Calculated properties

We ran HSE03 on PtTaSi (Pnma, no. 62) and found that its calculated band gap is 0.00 eV.

When CF4 (C2/c) is measured, a = 8.435, b = 4.32, c = 8.48 Å (diffraction, on the paper's own axes). When α-CF4 (C2/c) is calculated with HSE06+D3 (remark: doubtful: two programs disagree under rVV10), the lattice constant a is 8.515 Å, the lattice constant b is 4.303 Å and the lattice constant c is 8.531 Å.